Simulation summary

Q: What does DFT (PBEsol) give for SrPd2SiAs (I4mm)?
A: The volume is 18.5 Å³ per atom.

Q: What does DFT-LDA give for Al5C3N (P6_3mc) (-1% [11-20] uniaxial strain)?
A: The volume is 11.1 Å³ per atom.
Experimentally, unstrained Al5C3N (P63mc) has a volume of 11.22 Å³/atom (diffraction).

Task: estimate the MACE-MPA-0 (machine-learned potential) result for Au6LiAg (Cmmm) (+0.75% [010] uniaxial strain).
Answer: volume 17.6 Å³ per atom

Task: estimate the DFT (PBEsol) result for TaIr2Au (Immm).
Answer: volume 15.4 Å³ per atom

Q: What does HSE06 hybrid DFT give for MgAu2ZnSn (P3m1)?
A: The volume is 19.9 Å³ per atom.

Q: What does mBEEF give for Pb3GeS3Se (Pmmm)?
A: The volume is 25.9 Å³ per atom.

Task: estimate the PET-OMat-S (machine-learned potential) result for Ti6GaSb (Pm-3).
Answer: volume 17.1 Å³ per atom

Task: estimate the mBEEF result for Be2ZnSSe2 (Cmc2_1).
Answer: volume 17.9 Å³ per atom